Simulation summary

α-Mg by BLYP -> bulk modulus 31 GPa [observed: bulk modulus = 35.6 GPa (isothermal)]
alpha-Ca by rVV10 -> bulk modulus 18 GPa [observed: bulk modulus = 17.4 GPa (isothermal, piston-cylinder compression)]
Mn₂BaP₂ [I4/mmm] by HSEsol -> bulk modulus 56 GPa
Be4B [P4/nmm] by r2SCAN -> bulk modulus 141 GPa [observed: bulk modulus = 123 GPa (298 K, adiabatic)]
VInO₄-III by revPBE, Reuss's bound, as under hydrostatic pressure -> bulk modulus 71 GPa [observed: bulk modulus = 69 GPa (CrVO4-type)]
Ta4AlC3 [P63/mmc] by HSEsol -> bulk modulus 263 GPa [observed: bulk modulus = 260 GPa]
NdScO3 [Pnma] by revTPSS -> bulk modulus 168 GPa
pseudobrookite Ti₂MgO₅ by PBE+D3 -> bulk modulus 168 GPa [observed: bulk modulus = 167 GPa (single crystal, high-pressure single-crystal X-ray diffraction to 8 GPa)]
gamma-Sn₃N₄ by revPBE+D3 -> bulk modulus 171 GPa [observed: bulk modulus = 158 GPa (powder, high-pressure X-ray diffraction in argon)]
wurtzite BeO by optB86b-vdW -> bulk modulus 214 GPa [observed: bulk modulus = 240 GPa]
Be₁₂Ti [I4/mmm] by SCAN -> bulk modulus 127 GPa [observed: bulk modulus = 134 GPa (298 K, adiabatic)]
NdB6 [Pm-3m] by HSE06+D3 -> bulk modulus 191 GPa [observed: bulk modulus = 205 GPa (200 K, from elastic constants)]
A15 Cr₃Si by vdW-DF3-opt2 -> bulk modulus 257 GPa
rock-salt TiN by HSE06 -> bulk modulus 314 GPa [observed: bulk modulus = 292 GPa]
titanite-type CaSi₂O₅ [C2/c] by HSEsol -> bulk modulus 186 GPa [observed: bulk modulus = 178.2 GPa (titanite A2/a, isothermal, A2/a phase stable above about 0.2 GPa, K' fixed at 4, high-pressure X-ray diffraction)]
TiP-type MoC by revPBE -> bulk modulus 326 GPa